{"formula": "Ru4Ge3C", "sg": "R3", "xc": "PET-OMat-S (machine-learned potential)", "G_Hill [GPa]": 61.14, "VRH Young's modulus [GPa]": 163.8, "elastic stiffness c11 [GPa]": 262.0, "elastic stiffness c12 [GPa]": 118.7, "elastic stiffness c13 [GPa]": 115.8, "elastic stiffness c33 [GPa]": 315.6}
{"formula": "Ba2AlTaO6", "sg": "Fm-3m", "case": "started as Fm-3m", "xc": "RPBE", "G_Hill [GPa]": 93.68, "VRH Young's modulus [GPa]": 232.3, "elastic stiffness c11 [GPa]": 228.8, "elastic stiffness c12 [GPa]": 109.0, "elastic stiffness c44 [GPa]": 126.5}
{"formula": "HfNbO4", "sg": "P-4m2", "xc": "SevenNet-0 (machine-learned potential)", "G_Hill [GPa]": 42.26, "VRH Young's modulus [GPa]": 116.0, "elastic stiffness c11 [GPa]": 268.4, "elastic stiffness c12 [GPa]": 193.7, "elastic stiffness c13 [GPa]": 71.88, "elastic stiffness c33 [GPa]": 210.9}
{"formula": "Cs2AgYCl6", "sg": "No. 225", "xc": "AM05", "G_Hill [GPa]": 7.67, "VRH Young's modulus [GPa]": 20.86, "elastic stiffness c11 [GPa]": 33.02, "elastic stiffness c12 [GPa]": 20.82, "elastic stiffness c44 [GPa]": 8.93}
{"formula": "GaAlP2", "sg": "P3m1", "case": "on the lattice of GaAlAs2", "xc": "MACE-MPA-0+D3(BJ) (machine-learned potential)", "G_Hill [GPa]": 42.64, "VRH Young's modulus [GPa]": 102.5, "elastic stiffness c11 [GPa]": 116.0, "elastic stiffness c12 [GPa]": 32.03, "elastic stiffness c13 [GPa]": 21.08, "elastic stiffness c33 [GPa]": 136.2}
{"formula": "ordered Sc0.25Ga0.5Al0.25N", "sg": "No. 6", "xc": "PET-OMAD-S+D3(BJ) (machine-learned potential)", "G_Hill [GPa]": 76.15, "VRH Young's modulus [GPa]": 200.0}
{"formula": "Al2NP", "sg": "Pmn21", "xc": "PBE+D3(BJ)", "G_Hill [GPa]": 59.44, "VRH Young's modulus [GPa]": 152.6}
{"formula": "ordered NaLiS0.5Se0.5", "sg": "No. 160", "xc": "DFT-PBEsol", "G_Hill [GPa]": 12.65, "VRH Young's modulus [GPa]": 33.50, "elastic stiffness c11 [GPa]": 46.97, "elastic stiffness c12 [GPa]": 23.06, "elastic stiffness c13 [GPa]": 24.95}
{"formula": "zinc-blende gallium mononitride", "observed": "C11 = 285 GPa (4.7 K, picosecond acoustics); GaN (F-43m): Young's modulus = 293 GPa (film, Berkovich nanoindentation), C12 = 149 GPa (film, 515 nm, 295 K, surface Brillouin scattering), C44 = 157.7 GPa (film, 515 nm, 295 K, surface Brillouin scattering); GaN (P63mc): shear modulus = 118 GPa", "xc": "r²SCAN+D4", "G_Hill [GPa]": 116.4, "VRH Young's modulus [GPa]": 293.4, "elastic stiffness c11 [GPa]": 292.8, "elastic stiffness c12 [GPa]": 159.2, "elastic stiffness c44 [GPa]": 168.9}
{"formula": "fcc elemental magnesium", "observed": "Mg (P63/mmc): Young's modulus = 44.8 GPa (cast), Poisson's ratio = 0.291; Mg (hcp, P63/mmc): shear modulus = 17 GPa", "xc": "EAM (force field)", "G_Hill [GPa]": 14.75, "VRH Young's modulus [GPa]": 38.73, "elastic stiffness c11 [GPa]": 44.49, "elastic stiffness c12 [GPa]": 29.47, "elastic stiffness c44 [GPa]": 23.12, "Poisson's ratio (Voigt–Reuss–Hill average)": 0.313}
{"formula": "β-PbO2", "sg": "P42/mnm", "xc": "DFT-PBE", "G_Hill [GPa]": 42.83, "VRH Young's modulus [GPa]": 114.0, "elastic stiffness c11 [GPa]": 121.8, "elastic stiffness c12 [GPa]": 93.61, "elastic stiffness c13 [GPa]": 98.66, "elastic stiffness c33 [GPa]": 233.8}
{"formula": "zinc-blende Sn0.5Ge0.5", "xc": "DFT-PBE", "G_Hill [GPa]": 29.03, "VRH Young's modulus [GPa]": 71.96, "elastic stiffness c11 [GPa]": 74.02, "elastic stiffness c12 [GPa]": 32.05, "elastic stiffness c44 [GPa]": 36.08}
{"formula": "InC", "sg": "No. 225", "xc": "SevenNet-l3i5 (machine-learned potential)", "G_Hill [GPa]": 16.12, "VRH Young's modulus [GPa]": 46.37, "elastic stiffness c11 [GPa]": 126.6, "elastic stiffness c12 [GPa]": 124.3, "elastic stiffness c44 [GPa]": 48.48, "Poisson's ratio (Voigt–Reuss–Hill average)": 0.438}
{"formula": "InB3As4", "sg": "No. 215", "xc": "PET-MAD-S 1.6 (machine-learned potential)", "G_Hill [GPa]": 65.33, "VRH Young's modulus [GPa]": 161.3, "elastic stiffness c11 [GPa]": 168.5, "elastic stiffness c12 [GPa]": 67.55, "elastic stiffness c44 [GPa]": 77.62, "Poisson's ratio (Voigt–Reuss–Hill average)": 0.234}
{"formula": "rock-salt MgS", "sg": "Fm-3m", "xc": "DFT-PBEsol", "G_Hill [GPa]": 54.97, "VRH Young's modulus [GPa]": 133.8, "elastic stiffness c11 [GPa]": 153.6, "elastic stiffness c12 [GPa]": 41.36, "elastic stiffness c44 [GPa]": 54.23}
{"formula": "ordered Ge0.2Si0.8C", "sg": "No. 156", "xc": "PET-OMat-S (machine-learned potential)", "G_Hill [GPa]": 174.4, "VRH Young's modulus [GPa]": 405.5, "elastic stiffness c11 [GPa]": 460.6, "elastic stiffness c12 [GPa]": 91.77, "elastic stiffness c13 [GPa]": 48.97, "elastic stiffness c33 [GPa]": 503.4}
{"formula": "ordered InSb0.75P0.25", "sg": "No. 215", "xc": "AM05", "G_Hill [GPa]": 23.20, "VRH Young's modulus [GPa]": 59.42, "elastic stiffness c11 [GPa]": 66.30, "elastic stiffness c12 [GPa]": 34.56, "elastic stiffness c44 [GPa]": 29.93, "Poisson's ratio (Voigt–Reuss–Hill average)": 0.281}
{"formula": "pyrite-type zinc disulfide", "xc": "PET-MAD-S 1.6 (machine-learned potential)", "G_Hill [GPa]": 39.27, "VRH Young's modulus [GPa]": 101.4, "elastic stiffness c11 [GPa]": 118.2, "elastic stiffness c12 [GPa]": 62.07, "elastic stiffness c44 [GPa]": 49.18, "Poisson's ratio (Voigt–Reuss–Hill average)": 0.291}
{"formula": "HfMoN2", "sg": "P-3m1", "xc": "PET-MAD-S 1.6 (machine-learned potential)", "G_Hill [GPa]": 150.2, "VRH Young's modulus [GPa]": 378.9, "elastic stiffness c11 [GPa]": 386.9, "elastic stiffness c12 [GPa]": 116.1, "elastic stiffness c13 [GPa]": 237.7, "elastic stiffness c33 [GPa]": 550.4}
{"formula": "Co2Ni2GeSi3", "sg": "Pm", "xc": "PET-OMat-S (machine-learned potential)", "G_Hill [GPa]": 72.40, "VRH Young's modulus [GPa]": 190.1}
{"formula": "columbium", "observed": "shear modulus = 37 GPa, Young's modulus = 103 GPa, C11 = 246.5 GPa (bcc, single crystal, 300 K, adiabatic), C12 = 134 GPa, C44 = 28.2 GPa (bcc, single crystal, 298 K), Poisson's ratio = 0.397 (bcc, 298 K)", "xc": "GFN1-xTB (tight binding)", "G_Hill [GPa]": 35.39, "VRH Young's modulus [GPa]": 94.98, "elastic stiffness c11 [GPa]": 141.3, "elastic stiffness c12 [GPa]": 79.66, "elastic stiffness c44 [GPa]": 38.82, "Poisson's ratio (Voigt–Reuss–Hill average)": 0.342}
{"formula": "PbGe3", "sg": "P-6m2", "xc": "MACE-MPA-0 (machine-learned potential)", "G_Hill [GPa]": 17.31, "VRH Young's modulus [GPa]": 46.31, "elastic stiffness c11 [GPa]": 79.68, "elastic stiffness c12 [GPa]": 36.82, "elastic stiffness c13 [GPa]": 28.78, "elastic stiffness c33 [GPa]": 79.62}
{"formula": "cubic perovskite cesium trifluorostannate", "xc": "PBE+SOC", "G_Hill [GPa]": 16.56, "VRH Young's modulus [GPa]": 43.80, "elastic stiffness c11 [GPa]": 75.17, "elastic stiffness c12 [GPa]": 23.96, "elastic stiffness c44 [GPa]": 12.29}
{"formula": "PbGe7", "sg": "No. 25", "xc": "MACE-MPA-0 (machine-learned potential)", "G_Hill [GPa]": 29.29, "VRH Young's modulus [GPa]": 75.60}